Computed values

PBE gives AgPd (P3m1, trigonal) (4:4 superlattice) a volume of 16.5 Å³ per atom.

r2SCAN predicts that HfSnCO (R3m, rhombohedral) has a volume of 17.0 Å³ per atom.

PBEsol gives ordered Mg0.5Zn0.5O (P-6m2, hexagonal) a volume of 11.2 Å³ per atom.

PET-OMAD-S (machine-learned potential) gives ordered Hf0.5Zr0.25Ti0.25O2 (P-4m2, tetragonal) (2:2 superlattice) a volume of 10.6 Å³ per atom.

PET-OMAD-S (machine-learned potential) gives Mg3Sb2As2P2 (Cmm2, orthorhombic) (1:1 superlattice) a volume of 26.3 Å³ per atom.

PBEsol predicts that half-Heusler HfPdSn (F-43m, cubic) has a volume of 20.6 Å³ per atom. Measurements on it find a volume of 20.83 Å³/atom (diffraction).

PET-OMAD-S (machine-learned potential) predicts that ordered Hg0.5Mg0.5Se0.5Te0.5 (Pmm2, orthorhombic) has a volume of 30.6 Å³ per atom.

r2SCAN gives TiNbCo2Pt2Al2 (Pmmm) (2 + 2 superlattice) a volume of 14.0 Å³ per atom.

PBEsol predicts that A15 Zr3Hg has a volume of 21.0 Å³ per atom. In the lab, it shows a volume of 21.48 Å³/atom (diffraction).

PBE gives ordered CsSnI0.5Br0.5Cl2 (P4/mmm, tetragonal) (2:2 superlattice) a volume of 39.1 Å³ per atom.

PET-OMAD-S (machine-learned potential) predicts that ordered In0.5Al0.25Ga0.25Sb (Pm, monoclinic) (2:2 superlattice) has a volume of 31.7 Å³ per atom.

MACE-MPA-0 (machine-learned potential) predicts that ordered NiSi0.25Ge0.75 (Pm, monoclinic) has a volume of 13.3 Å³ per atom.

PET-OMAD-S+D3(BJ) (machine-learned potential) gives Ba2ZnMoO6 (Fm-3m, cubic) a volume of 12.9 Å³ per atom.

PBE predicts that ordered Hf0.5Zr0.5MoN2 (P-6m2, hexagonal) (2:2 superlattice) has a volume of 11.1 Å³ per atom.

PBEsol predicts that half-Heusler ZrNiGe has a volume of 16.4 Å³ per atom.

EAM (force field) predicts that AgPt (P4/mmm, tetragonal) (1:1 superlattice) has a volume of 15.3 Å³ per atom.

LDA predicts that cubic BaCl2 (Fm-3m, cubic) has a volume of 30.4 Å³ per atom. As measured, it has a volume of 32.95 Å³/atom (diffraction).

rSCAN gives PtAu (P4/mmm, tetragonal) (1:1 superlattice) a volume of 16.4 Å³ per atom.

PBEsol predicts that CsO (Immm) has a volume of 25.4 Å³ per atom. Experiment gives CsO (Immm) a volume of 26.11 Å³/atom (diffraction).

RPBE predicts that ordered In0.5Sc0.25Ga0.25N (P3m1, trigonal) (1:1 superlattice) has a volume of 15.0 Å³ per atom.

PET-OMat-S (machine-learned potential) gives TiVCo4Sn2 (P4/nmm, tetragonal) (2:2 superlattice) a volume of 13.8 Å³ per atom.

PBEsol predicts that TiSnO4 (I-4m2, tetragonal) (1:1 superlattice) has a volume of 12.7 Å³ per atom.

revPBE gives Hg2PbGeO6 (R-3, rhombohedral) (1:1 superlattice) a volume of 13.2 Å³ per atom.

PBEsol predicts that rhodochrosite (MnCO3) (remark: not the ground state) has a volume of 10.1 Å³ per atom. Experimentally, it has a volume of 10.32 Å³/atom (diffraction).